Computed values

Within rMS-RPBEl, tetragonal Ni₄Pt (I4/m) is found to have a net spin moment of 0.7 Bohr magnetons per atom.

Within r²SCAN+D4, a P_Te center (site 1 of 6) in monoclinic HgCd₄MgTe₆ (Cm) (1 in 18) is found to have a ΔE_sub of 1.6 eV.

A neutral Hf-on-In antisite in Sc2HfInC (P4/mmm) (30-atom cell) was studied in DFT-r2SCAN, where its average displacement of first-nearest-neighbor atoms away from the defect site equals -0.033 Å and its maximum displacement of a host atom from its unrelaxed position equals 0.082 Å.

Within DFT-PBEsol, a neutral Oᵢ center in tetragonal TaPO₅ (P4/nmm) (28-atom cell) is found to have a theoretical largest energy gap near the Fermi level of 2.391 eV and a theoretical highest occupied to lowest unoccupied eigenvalue gap of 2.391 eV.

Within B1WC, trigonal Ga₉TeSe₅S₃ (P3) (far pair) (remark: doubtful: it includes the strain energy of another functional's geometry) is found to have an E(pair) − E(isolated defects) of -0.024 eV.

a (110)-oriented tetragonal AlFe₂Cr surface (P4/mmm) (3.9 Å film) was studied in rev-vdW-DF2 (remark: doubtful), where its theoretical energy gap equals 0.0 eV.

Measurements on KTaO3 (Pm-3m) find a volume of 12.69 Å³/atom (298 K, diffraction). Within DFT-HSE06, orthorhombic potassium tantalum oxide (KTaO₃) (Amm2) is found to have an atomic volume of 13 Å^3/atom.

Within r²SCAN+D3(BJ)-ATM+SOC, tetragonal Zr₂N₂O (I4/mmm) (remark: doubtful) is found to have a mh* (harmonic average over directions) of 0.753 mₑ.

Within r²SCAN+rVV10, a neutral Liᵢ center in monoclinic Pb₇SSe₄Te₂ (C2/m) (42-atom cell, from the pure elements) (remark: doubtful) is found to have an E_f of -0.3 eV.

Within HSE06+D3(BJ), a Ta_Zr center (site 2 of 2) in trigonal SnZrS₃Se (P3m1) (1 in 6) (remark: doubtful) is found to have a theoretical largest energy gap near the Fermi level of 0.614 eV, a net magnetic moment of the simulation cell (spin only) of 0.500 μ_B and a largest atomic spin magnetic moment of 0.143 μ_B.

A neutral V_Co center (14-fold site) in monoclinic CuCo₆Ti₅ (C2/m) (24-atom cell) was studied in DFT-r2SCAN, where its average displacement of first-nearest-neighbor atoms away from the defect site equals -0.009 Å and its maximum displacement of a host atom from its unrelaxed position equals 0.184 Å.

Within DFT-HSE06, the (100) surface of Nb5Pd2 (I4/mmm) (4.9 Å film) is found to have a theoretical energy gap of 0.0 eV.